crystal & symmetry & system & expt. & theory & remark & result \\
\hline
Ge$_{2}$SbBiSe$_{5}$ & P3m1, #156 & two-dimensional structure, 1-layer-thick film & - & rev-vdW-DF2 & - & cleaving energy 0.3 J/m² \\
AlN & F-43m & (110) surface, 6.2 Å film & AlN (P63mc): ionisation energy = 9.5 eV (air-exposed epitaxial film, unchanged after sputter and anneal, synchrotron ARUPS) & r²SCAN & - & IP 6.0 eV \\
AlVC$_{2}$ & P6$_{3}$mc, #186 & neutral point defect $\mathrm{v_{C}}$ (next to 3 Al and 1 V), calculated in a cell of 32 atoms & - & GGA-PBEsol & - & average nearest-neighbor outward relaxation at the defect site 0.195 Å; greatest distance moved by any host atom 0.760 Å \\
Ga$_{6}$PAs$_{5}$ & Cm, #8 & (010)-oriented surface, t$_{film}$ = 6.1 Å & - & PBE+D3(BJ) & - & E$_{vac}$ − E$_{CBM}$ 4.7 eV \\
NbMoSSe3 & P3m1 & neutral Mo-on-Se antisite (site 3 of 3), 24-atom cell & - & TPSS & - & density of states within about 0.4 eV of the Fermi energy 0.282 states/eV per atom \\
MgLaHg$_{2}$ & Fm$\bar{3}$m, #225 & (110)-oriented surface, t$_{film}$ = 10.5 Å & - & GGA-PBE & - & electron work function 3.5 eV \\
AuCu & Pmmn, #59 & (100)-oriented surface, t$_{film}$ = 8.4 Å & - & MS2 & - & density of states within about 0.2 eV of the Fermi energy 0.338 states/eV per atom \\
TiNbO$_{4}$ & I$\bar{4}$m2, #119 & (100)-oriented surface, t$_{film}$ = 5.9 Å & - & WC & - & electron work function 3.8 eV \\
PdNi$_{5}$ & C2/m, #12 & (100)-oriented surface, t$_{film}$ = 6.2 Å & - & GGA-PBE & - & specific surface energy 2.0 J/m² \\
monoclinic HfO$_{2}$ & P2$_{1}$/c, #14 & (001)-oriented surface, t$_{film}$ = 10.5 Å & - & HSE & doubtful: a label or description may not fit the structure that was computed & IP 8.3 eV \\
NiO & R$\bar{3}$m, #166 & at a (0001) biaxial strain of -3% & unstrained NiO (rhombohedral, R-3m): ordered moment = 2 μB (for Ni, neutron diffraction) & GGA-PBE & - & largest local magnetic moment (spin contribution) 1.327 μB \\
monoclinic ordered In$_{0.25}$Al$_{0.25}$Ga$_{0.5}$As$_{0.75}$Sb$_{0.25}$ & Cm, no. 8 & - & - & LDA & - & formation energy from the elements -0.2 eV atom⁻¹ \\
BaSb$_{2}$O$_{6}$ & P$\bar{3}$1m, #162 & - & volume = 15.59 Å³/atom (294 K, diffraction) & GGA-PBE & - & cell volume per atom 16 Å^3/atom \\
ScNbSi$_{2}$ & Pmc2$_{1}$, #26 & - & - & r²SCAN & - & density of states within about 0.2 eV of the Fermi energy 0.235 states/eV per atom \\
MnZnOTe & P3m1, #156 & - & - & SevenNet-l3i5 (machine-learned potential) & - & lowest zone-center optical phonon frequency (negative if imaginary) 55.83 cm-1 \\
Hf1 O6 Ru1 Sr2 & I4/m & - & - & r²SCAN & doubtful: the average over energy may be far from the value at the Fermi level itself, and can even change the other way & density of states within about 0.4 eV of the Fermi energy 0.240 states/eV per atom; near-E$_{F}$ spin polarization -99.16 % \\
orthorhombic IrSi & - & (001)-oriented surface, t$_{film}$ = 12.5 Å & - & GGA-PBE & doubtful: it includes the strain energy of another functional's geometry & specific surface energy 2.3 J/m² \\
SnCdSe$_{2}$ & P4/mmm, #123 & point defect $\mathrm{In_{Cd}}$, on 1 of 8 sublattice sites & - & GGA-PBEsol & - & density of states within about 0.4 eV of the Fermi energy 0.207 states/eV per atom \\
c-Si & - & - & band gap = 1.12 eV (adamantine, 300 K) & HSEsol & - & calculated E$_{g}$ 1.1 eV \\
ZrWC2 & R-3m & neutral C vacancy, 28-atom cell & - & GGA-PBEsol & - & density of states within about 0.4 eV of the Fermi energy 0.327 states/eV per atom \\
Li$_{5}$CuNb$_{2}$S$_{8}$ & P1, #1 & near configuration & - & r²SCAN & - & shortest Cu–Cu distance 3.981 Å \\
GaAl$_{2}$N$_{3}$ & Cm, #8 & - & GaAl2N3 (alloy, P63mc): band gap = 4.87 eV (film, optical transmittance and reflectance) & SCAN & - & calculated E$_{g}$ 3.9 eV \\
TiNbGe$_{2}$Si$_{2}$ & C2, #5 & - & - & SevenNet-0 (machine-learned potential) & - & cell volume per atom 15 Å^3/atom \\
WMoO$_{6}$ & P4cc, #103 & point defect $\mathrm{Ta_{Mo}}$, on 1 of 4 sublattice sites & - & r2SCAN+SOC & - & substitutional energy -1.2 eV \\